First-principles data

We ran r2SCAN on Pb2Sn4SSe5 (space group Cm) (-1% uniaxial strain along [001]) and found that its distance from S to its farthest first-shell neighbor is 3.188 Å and its strain averaged over the two transverse directions is 0.220 %.
We ran PBE on Al3SbAs2 (space group P3m1) (remark: doubtful) and found that its ε_s is 13.
We ran PBEsol on TaAlCo6 (space group P-6m2) and found that its total magnetic moment per atom is 0.7 μ_B/atom.
When Ti3TaSi8 (space group Cm) (+2.4% uniaxial strain along [010]) is calculated with SevenNet-l3i5 (machine-learned potential), the energy relative to the unstrained structure is 3.894 meV/atom and the axial stress under uniaxial loading (tensile positive) is 3.611 GPa.
We ran LDA on WMoSe2Te2 (space group P-6m2) (+1.2% biaxial strain in the (0001) plane) and found that its mean atomic volume is 22 Å3/atom.
When GaBPSb (space group Pmm2) is calculated with MACE-MPA-0 (machine-learned potential), the minimum optical phonon frequency ω_min at the Γ point (imaginary modes negative) is 82.21 cm^-1.
When CoPd3 (space group P-6m2) (at 2 GPa) is calculated with LDA, the lattice parameter a is 2.661 Å, the c-axis lattice parameter is 17.24 Å, the mass per unit volume is 11.88 g/cc, the average nearest-neighbour interatomic distance is 2.588 Å and the average of the 12 shortest interatomic distances from the Co site is 2.606 Å.
We ran PBE on Ti2Ga (space group P63/mmc) (+1% uniaxial strain along [11-20]) and found that its strain averaged over the two transverse directions is -0.275 %.
We ran PBEsol on CsCr2P2 (space group I4/mmm) and found that its polycrystalline transverse sound velocity is 2.373 km/s and its Debye temperature (elastic) is 278.5 K.
We ran PBEsol on Sc2GeSiO7 (space group Cm) (+1.6% biaxial strain in the (001) plane) and found that its CBM effective mass is 2.12 m_0.
When NbSi7C8 (space group P3m1) is calculated with PBE (remark: doubtful: it includes the strain energy of another functional's geometry), the formation energy from the elements is -0.2 eV/atom.
We ran PBEsol on NiPtCo (space group P3m1) (remark: not the ground state; doubtful) and found that its DOS within ~0.4 eV of E_F is 1.309 states/eV per atom and its maximum site-projected spin moment is 1.805 μ_B.
As measured, LaZn (Pm-3m) has a volume of 26.37 Å³/atom (diffraction). When LaZn (space group Pm-3m) is calculated with PET-OMat-S (machine-learned potential), the mean atomic volume is 27 Å3/atom.
When Pd3Fe (space group R-3m) is calculated with PBEsol, the mass per unit volume is 11.14 g/cc, the average nearest-neighbour interatomic distance is 2.620 Å, the lattice parameter a is 2.720 Å, the c-axis lattice parameter is 26.18 Å and the average of the 12 shortest interatomic distances from the Pd site is 2.722 Å.
When MoNiP2 (space group P-3m1) is calculated with PBEsol, the formation energy from the elements is -0.6 eV/atom.
When ScZrPd4 (space group F-43m) is calculated with PET-OMat-S (machine-learned potential), the bulk elastic modulus is 148 GPa.
When IrPtGe2 (space group Pmn21) (at 9 GPa) is calculated with rev-vdW-DF2, the DOS within ~0.2 eV of E_F is 0.143 states/eV per atom.
When Hf2Ta3WC6 (space group C2) is calculated with PBE, the min. C–1NN distance is 2.220 Å and the distance from C to its farthest first-shell neighbor is 2.287 Å.
When GaScO3 (space group R-3c) is calculated with r2SCAN, the direction-averaged hole mass m_h (harmonic mean) is 0.983 m_0, the polycrystalline shear modulus in the Voigt-Reuss-Hill approximation is 75.56 GPa, the Young's modulus (Voigt–Reuss–Hill average) is 195.8 GPa, the elastic modulus C11 is 323.1 GPa and the elastic modulus C12 is 158.6 GPa.
We ran PBEsol on a nanosheet of As2O3 (arsenic trioxide) and found that its computed electronic band gap is 4.1 eV.
When AlInSb2 (space group F-43m) is calculated with LDA, the formation energy from the elements is -0.1 eV/atom.
We ran SevenNet-0+D3(BJ) (machine-learned potential) on rhombohedral Ba2BiTaO6 (-1.6% biaxial strain in the (0001) plane) and found that its energy relative to the unstrained structure is 5.161 meV/atom and its direction-averaged in-plane stress σ_ip (positive for tension) is -3.194 GPa.
When MnCoS2 (space group R-3m) (+1% uniaxial strain along [0001]) is calculated with PBEsol, the mean atomic volume is 14 Å3/atom.
We ran PBE on MgGa2S2Se2 (space group C2) (+2.25% biaxial strain in the (001) plane) and found that its CBM effective mass is 0.21 m_0.